First-principles data

When InLiPtZr [F-43m] is calculated with r2SCAN, the effective mass of electrons is 1.29 m_0.
When CuHfIr [Cmcm] ((010)-plane biaxial strain: -0.75%) is calculated with r2SCAN, the min. optical phonon freq. at Γ (imag. as negative) is 86.93 cm^-1.
When HfNbSn [I4/mmm] is calculated with PET-MAD-S 1.6 (machine-learned potential), the min. optical phonon freq. at Γ (imag. as negative) is 63.09 cm^-1.
We ran HSE06 on O<sub>4</sub>SnZn<sub>2</sub> [I-42d] and found that its density is 5.592 g/cm3, its ⟨d<sub>NN</sub>⟩ is 1.958 Å, its lattice parameter a is 7.329 Å, its lattice constant c is 6.932 Å and its average distance between Sn and its 4 nearest neighbours is 1.954 Å. Measurements on O4SnZn2 (spinel, Fd-3m) find a density of 6.393 g/cm³ (X-ray density).
We ran r2SCAN on Fe3PdB2 [Fmm2] and found that its lattice parameter a is 4.360 Å, its unit-cell parameter b is 7.373 Å, its lattice constant c is 7.398 Å, its density is 8.255 g/cm3, its ⟨d<sub>NN</sub>⟩ is 2.206 Å and its average distance between Pd and its 15 nearest neighbours is 2.573 Å.
We ran HSE06 on TaPd2Al [P4/mmm] (+1% biaxial strain in the (001) plane) and found that its electronic density of states near the Fermi level (within about 0.2 eV) is 0.487 states/eV per atom, its average Fermi velocity is 6.394 10⁵ m/s, its elastic strain energy is 1.790 meV per atom and its average of the two in-plane principal stresses (tension taken as positive) is 2.070 GPa.
When CrCu<sub>2</sub>S<sub>4</sub> [I-42m] (P = 4 GPa) is calculated with LDA (remark: without LO-TO splitting), the highest optical phonon frequency at Γ is 498 cm^-1.
We ran PBEsol on wolframite InTaO4 [P2/c] (+0.5% biaxial strain in the (001) plane) and found that its cell volume per atom is 12.1 Å³ per atom. Experimentally, unstrained InTaO4 (P2/c) has a volume of 11.98 Å³/atom (diffraction).